Task: estimate the DFT-r2SCAN result for Ge₃HfO₈ (I4/mmm).
Answer: volume per atom 9.5 A^3/atom

Q: What does rev-vdW-DF2 give for Al₂B₃N₄P (Cm)?
A: The volume per atom is 11.1 A^3/atom.

Task: estimate the DFT-PBE result for Fe₂GaLu (Pnma).
Answer: volume per atom 16.4 A^3/atom

Task: estimate the DFT-r2SCAN result for TlAu3S2 (C2/m).
Answer: volume per atom 25.5 A^3/atom

Q: What does DFT-PBE give for MgSbF5 (P21/c) (+1.6% biaxial strain in the (010) plane)?
A: The volume per atom is 14.7 A^3/atom.

Task: estimate the DFT-PBE result for Fe₂Ni (P3̄m1) (+1% biaxial strain in the (0001) plane).
Answer: volume per atom 11.7 A^3/atom

Task: estimate the DFT-PBEsol result for Li₂MnN₂ (P3̄m1) (+0.75% uniaxial strain along [1-100]).
Answer: volume per atom 8.2 A^3/atom

Task: estimate the PBE+U result for CdNi₂O₄ (I4₁/amd).
Answer: volume per atom 11.5 A^3/atom

Task: estimate the CHGNet 0.3.0 (machine-learned potential) result for GaAl7N8 (Cm) (at 7.5 GPa).
Answer: volume per atom 10.4 A^3/atom

Q: What does DFT (LDA) give for AlB₂N₃ (C2/m) (at 1.5 GPa)?
A: The volume per atom is 9.4 A^3/atom.

Q: What does PET-OMat-S (machine-learned potential) give for Hf₂N₅Ti₃ (I4/mmm)?
A: The volume per atom is 10.6 A^3/atom.

Q: What does PET-OMat-S (machine-learned potential) give for antifluorite Na₂O?
A: The volume per atom is 14.5 A^3/atom.
Measurements on it find a volume of 14.25 Å³/atom (diffraction).

Task: estimate the DFT (LDA) result for GeZnO2 (Pmma).
Answer: volume per atom 14.2 A^3/atom

Task: estimate the BLYP result for O₃PbTi (R3m).
Answer: volume per atom 13.6 A^3/atom
As measured, O3PbTi (P4mm) has a volume of 12.62 Å³/atom (298 K, diffraction).

Q: What does PET-OMat-S (machine-learned potential) give for FeRu (P4/nmm)?
A: The volume per atom is 12.6 A^3/atom.

Q: What does PBE+D3(BJ) give for S₂SnTe₂Ti (Pm)?
A: The volume per atom is 25.1 A^3/atom.